First-principles data

At the PBEsol level, La2Cu2SO3 (R-3m) shows a 50th-percentile optical transition energy of 5.479 eV. At the HSE06 level, Pb4SnS5 (C2/m) shows a calculated E_gap of 0.59 eV. As measured, Pb0.8Sn0.2S (alloy, Pnma) has a band gap of 1.22 eV (295 K, diffuse reflectance).